r2SCAN+D3(BJ) predicts that InP [#136] has a volume of 27 Å³/atom. Experiment gives InP (F-43m) a volume of 25.03 Å³/atom (diffraction).
r2SCAN meta-GGA predicts that Cd2HgMg2SeTe4 [#8] has a volume of 33 Å³/atom.
vdW-DF-C09 predicts that MgHgZn2S4 [Cm] has a volume of 22 Å³/atom.
PET-OMAD-S (machine-learned potential) gives GeMo [#198] a volume of 15 Å³/atom.